Formula & Symmetry & Theory & Enthalpy of formation [eV/atom] & measured \\
\hline
rhombohedral cadmium titanate (CdTiO3) & R3c & MACE-MPA-0 (machine-learned potential) & -2.38 & CdTiO3 (R-3): formation enthalpy = -1231 kJ/mol (298 K, Barin's thermochemical tables) \\